Computed values

[PET-OMat-S (machine-learned potential)] 33R-SiC (space group R3m), -1% uniaxial strain along [1-100]: volume per atom = 10.4 Å³ per atom [observed: unstrained SiC (P3m1): volume = 10.34 Å³/atom (diffraction)]